DFT results

Crystal & Symmetry & Case & Method & Remark & Result & measured \\
\hline
α-cristobalite silica & - & - & PET-OMat-S (machine-learned potential) & - & volume 15.3 Å³ per atom & volume = 14.36 Å³/atom (301 K, diffraction) \\
tetragonal SnSi$_2$ & I$\bar{4}$m2 & (001) in-plane biaxial strain of -2.25% & GFN1-xTB (tight binding) & - & volume 24.6 Å³ per atom & - \\
tetragonal Co$_6$ZrHfB & P4mm & - & SevenNet-0 (machine-learned potential) & doubtful: it relaxed to a cell whose proportions differ from the given one's by over 8% & lowest optical phonon at the zone centre (negative if imaginary) 85.18 cm⁻¹ & - \\
trigonal Mg$_3$CdO$_4$ & P3m1 & strained +1.8% in shear between [0001] and [11$\bar{2}$0] & r2SCAN & - & theoretical band gap 1.60 eV & - \\
RbAsF6 & R-3 & - & LDA & doubtful & hole mass (harmonic mean over directions) 7.620 m_e & - \\
hexagonal MoWS$_4$ & P$\bar{6}$m2 & - & GW (G0W0@LDA) & - & theoretical band gap 1.36 eV & MoWS4 (alloy, P63/mmc): band gap = 1.4 eV (photoluminescence at ambient conditions) \\
orthorhombic Si$_2$GeO$_6$ & C222 & +2.25% biaxial (001) strain at constant perpendicular cell length & PBEsol & - & mean in-plane stress, positive in tension 5.321 GPa & - \\
cubic SnSe$_2$O$_6$ & Pa$\bar{3}$ & uniaxially strained by -1.5% along [001] & r2SCAN & - & energy relative to the unstrained cell 0.438 meV/atom; uniaxial stress, positive in tension -0.521 GPa & - \\